| compound | space group | system | theory | remark | result | experiment |
|---|---|---|---|---|---|---|
| ordered Sr0.5Ca0.5Ag | - | (110)-oriented slab, ~11 Å thick, outermost Ca replaced by Mg | PBEsol | doubtful | density of states within about 0.2 eV of the Fermi level 0.499 states/eV per atom | - |
| NaFeH3 (sodium iron hydride) | P6_3/mmc, hexagonal | substitutional lithium on the iron site, 1 of 6 replaced | HSE06 | - | density of states within about 0.4 eV of the Fermi level 0.147 states/eV per atom; spin polarisation near the Fermi level -100 %; net spin moment of the cell 9 μB; largest spin moment on one atom 3.442 μB | - |
| H3 Li1 S2 | C2/m, monoclinic | - | HSE06+D3 | - | calculated band gap 5.16 eV | - |
| Mg-Hf compound Mg5Hf3 | P4/mmm, tetragonal | (110) facet, slab thickness = 6.6 Å | MS0 | - | density of states within about 0.2 eV of the Fermi level 0.923 states/eV per atom | - |
| C14 TaCo2 | - | substitutional hafnium on the cobalt site (site 1 of 2), 1 of 24 replaced | r²SCAN | doubtful: two programs disagree under PBEsol | net spin moment of the cell 34.94 μB | - |
| BaMgAu | P4/nmm | (101) surface, 11.9 Å film | WC | doubtful: it includes the strain energy of another functional's geometry | surface energy 0.67 J/m2 | - |
| Ti2VC2 (titanium vanadium carbide) | C2/m, monoclinic | neutral carbon vacancy (next to 5 Ti and 1 V), 30-atom simulation cell | HSEsol | doubtful: the average over energy may be far from the value at the Fermi level itself, and can even change the other way | density of states within about 0.4 eV of the Fermi level 0.420 states/eV per atom | - |
| Au-Sn compound Au5Sn | C2/m, monoclinic | - | PBEsol | - | volume 17.9 Å³/atom | Au5Sn (R32): volume = 17.88 Å³/atom (diffraction) |
| FeSi2 (iron silicide) | Cmce, orthorhombic | substitutional manganese on the iron site (site 1 of 2), 1 of 8 replaced | optPBE-vdW | doubtful: it includes the strain energy of another functional's geometry | substitution energy 0.44 eV | - |
| Ag2 S6 Te1 V3 | P-62m, hexagonal | substitutional zinc on the silver site, 1 of 6 replaced | r²SCAN+SOC | doubtful: it includes the strain energy of another functional's geometry | substitution energy -0.21 eV | - |
| Ba-Rh-Pt-In compound BaRhPtIn2 | P4/nmm, tetragonal | (100) facet, slab thickness = 7.0 Å | r²SCAN | - | density of states within about 0.2 eV of the Fermi level 0.478 states/eV per atom | - |
| Ca3NiAl3Si2 (calcium nickel aluminum silicide) | P-62m, hexagonal | - | PET-OMat-S (machine-learned potential) | - | energy of formation -0.46 eV/atom | - |
| LaRu2Al2B (lanthanum ruthenium aluminum boride) | P4/mmm, tetragonal | - | PBEsol | - | calculated band gap 0.00 eV | - |
| RbLi2YCl6 (rubidium lithium yttrium chloride) | R-3, rhombohedral | neutral native lithium interstitial, 40-atom simulation cell | HSE06 | - | calculated widest gap near the Fermi level 6.293 eV; net spin moment of the cell 1 μB; largest spin moment on one atom 0.045 μB | - |
| Cs2HfCl4Br2 | C2/m | (100) surface, 12.7 Å film | HSE06 | - | calculated smallest direct gap 5.113 eV | - |
| Pt-Cu-Al compound PtCu2Al | I-4m2, tetragonal | neutral copper-on-aluminum antisite, 32-atom supercell, elemental reference states | r²SCAN | - | defect formation energy 1.14 eV | - |
| NpS | Fm-3m | (001) surface, 8.1 Å film | HSE06 | - | work function 2.12 eV | - |
| Ta4MnSi (tantalum manganese silicide) | P4/mcc, tetragonal | (101) facet, slab thickness = 5.8 Å | r²SCAN | - | density of states within about 0.2 eV of the Fermi level 1.010 states/eV per atom | - |
| Ba-Ca-Ag compound Ba2Ca3Ag2 | C2/m, monoclinic | (110) facet, slab thickness = 8.4 Å | rev-vdW-DF2 | - | work function 2.66 eV | - |
| Au1 Bi1 O1 Se1 | P2_1, monoclinic | - | PBEsol | - | lattice constant a 5.625 Å; lattice constant b 5.702 Å; lattice constant c 10.38 Å | - |
| Ba2AgSi (barium silver silicide) | - | (11-20)-oriented slab, thickness ≈ 9 Å, indices referred to the ordered cell | HSE03 | - | work function 2.47 eV | - |
| Ni6Zn2N (nickel zinc nitride) | Fm-3m, cubic | - | HSE06 | - | density of states within about 0.2 eV of the Fermi level 0.494 states/eV per atom | - |
| Cu6TaVTe8 (copper tantalum vanadium telluride) | P-4m2, tetragonal | - | PBEsol | - | lattice constant a 8.243 Å; lattice constant c 5.827 Å | - |
| CaNb2Ru3 | P4/mmm | - | r²SCAN | - | volume 17.2 Å³/atom | - |
| melilite-type Be2Y2SiO7 | - | neutral native yttrium interstitial, 48-atom supercell, elemental reference states | mBEEF | doubtful: it includes the strain energy of another functional's geometry | defect formation energy 8.39 eV | - |
| AlSb (aluminum antimonide) | P4_2/mnm, tetragonal | (110) facet, slab thickness = 13.3 Å | PBEsol | - | electron affinity 4.35 eV | AlSb (F-43m): electron affinity = 3.6 eV (single crystal, (110) face, 300 K) |
| Sc-W compound ScW | P4/nmm, tetragonal | (110) facet, slab thickness = 9.1 Å | HISS | - | density of states within about 0.2 eV of the Fermi level 0.547 states/eV per atom | - |
| Fe5Co7Pt2 | C2/m | neutral Co-on-Fe antisite (next to 8 Co), 28-atom cell | vdW-DF | - | density of states within about 0.4 eV of the Fermi level 0.968 states/eV per atom; spin polarisation near the Fermi level -64.93 %; net spin moment of the cell 52 μB; largest spin moment on one atom 2.809 μB | - |
| (110) beta-RbCuC2 surface | - | slab thickness = 12.6 Å | HSE06 | - | ionization energy 5.26 eV | - |
| Hf6AlN (hafnium aluminum nitride) | R-3, rhombohedral | (11-20) facet, slab thickness = 4.1 Å | mBEEF | - | work function 3.59 eV | - |
| Mn-Ir-Al compound MnIr2Al3 | P4/mmm, tetragonal | - | r²SCAN+rVV10 | - | volume 13.4 Å³/atom | - |
| Sr-La-Ag-Zn compound SrLaAgZn | Pm, monoclinic | - | r²SCAN | - | density of states within about 0.4 eV of the Fermi level 0.878 states/eV per atom | - |